- zincblende SiGe: PET-OMAD-S (machine-learned potential) polycrystalline shear modulus in the Voigt-Reuss-Hill approximation 46.31 GPa, Young's modulus (Voigt–Reuss–Hill average) 115.6 GPa, second-order elastic constant C11 120.8 GPa, second-order elastic constant C12 54.43 GPa, second-order elastic constant C44 57.91 GPa, Voigt-Reuss-Hill Poisson ratio ν_VRH 0.248
- Rb2HgF4 (space group I4/mmm): DFT-r2SCAN calculated smallest direct gap 3.871 eV
- CdZn3S4 (space group #160): TPSS (remark: doubtful: it includes the strain energy of another functional's geometry) ΔHf -0.71 eV per atom
- Pb4Te3Se (space group #221), +1% uniaxial strain parallel to [110]: DFT-PBEsol mass density 8.341 g/cm³, mean NN distance 3.175 Å, minimum first-shell distance around Se 3.175 Å, first-shell Se bond distance (max.) 3.181 Å, ⟨ε⊥⟩ -0.340 %
- wurtzite InN (space group P63mc), -0.75% biaxial strain in the (10-10) plane: GFN1-xTB (tight binding) volume per atom 17.3 Å³/atom; vs lab value: unstrained InN (P63mc): volume 15.39 Å³/atom (diffraction)
- SiC (space group #187), -1% uniaxial strain parallel to [1-100]: rev-vdW-DF2 (remark: without LO-TO splitting) highest optical phonon frequency at Γ 1012 1/cm; vs lab value: unstrained SiC (3C (zinc blende), F-43m): highest zone-centre phonon 797.5 cm⁻¹ (292 K, FTIR reflectance)
- BiIr2NbS8 (space group #31), -2% equibiaxial strain in (001): PET-MAD-S 1.6+D3(BJ) (machine-learned potential) strain-induced change in total energy 8.286 meV atom⁻¹, half-trace of the in-plane stress tensor (compression negative) -3.337 GPa
- Fe5CuSe6 (space group #148), +1.5% equibiaxial strain in (0001): PW91 calculated E_gap 0.00 eV
- baddeleyite TiO2: DFT (LDA) volume per atom 9.3 Å³/atom; vs lab value: volume 8.68 Å³/atom (diffraction)
- Cu3Al (space group Pmmn): DFT-r2SCAN mass density 7.494 g/cm³, mean NN distance 2.549 Å, cell parameter a 4.192 Å, length of lattice vector b 5.108 Å, c 4.503 Å, smallest separation between any copper atom and another atom 2.544 Å
- AgMg2GaSe4 (space group Pmn21): DFT (LDA) volume per atom 25.1 Å³/atom
- Mn2OSe (space group #166): DFT-r2SCAN total magnetic moment per atom 2.32 μB/atom
- Bi3InN4 (space group #139): DFT-PBE (remark: doubtful: it includes the strain energy of another functional's geometry) ΔHf 0.53 eV per atom
- TaNb4P5 (space group #12): PET-OMat-S (machine-learned potential) ΔHf -0.58 eV per atom
- Ba2STe (space group #166), +0.75% equibiaxial strain in (0001): DFT-PBEsol strain-induced change in total energy 0.655 meV atom⁻¹, half-trace of the in-plane stress tensor (compression negative) 0.420 GPa
- Ni2PtPd (space group P4/mmm): DFT-PBE calculated E_gap 0.00 eV